Calculated properties

| compound | space group | functional | result | experiment |
|---|---|---|---|---|
| Y2Au2Ga3 | C2/m | r2SCAN meta-GGA | volume 19.9 Å³ per atom | - |
| LaScTe3 | Pnma | r²SCAN+rVV10 | electrons per atom (filled shells, La 5d) 1.9; electrons per atom (filled shells, La 4f) 0.2; band centre from the valence band top (filled shells, La 4f) -1.65 eV; electrons per atom (filled shells, Sc 3d) 1.7; band centre from the valence band top (filled shells, Sc 3d) -2.48 eV; electrons per atom (filled shells, Te 5s) 1.7 | - |
| Fe₉ZnSi₂ | #139 | r2SCAN meta-GGA | log moment slope with log volume 1.03; hydrostatic bulk modulus 159 GPa | - |
| NbCrMnAl | #216 | r²SCAN with spin–orbit coupling | spin magnetisation 0.63 T | - |
| Sr₂CrSbO₆ | #14 | r²SCAN+U | largest spin moment within a sphere 2.43 μB; best other order less best altermagnet -1.9 meV per magnetic atom | Sr2CrSbO6 (P-1): ordered moment 2.368 μB (for Cr, 2 K, neutron powder diffraction) |
| Rb₃Tl₃SnO₈ | #166 | HSE06 hybrid DFT | computed band gap 2.26 eV | - |
| Sc₂Cr₄Ge₅ | #72 | r2SCAN meta-GGA | electrons per atom (filled shells, Ge 4p) 3.0; band centre from the Fermi level (filled shells, Ge 4p) -3.50 eV | - |
| Li3PaV2S6 | C2/m | r2SCAN meta-GGA | nearest neighbours (V–S) 2.53 Å; nearest neighbours (Li–S) 2.56 Å; nearest neighbours (Pa–S) 2.64 Å | - |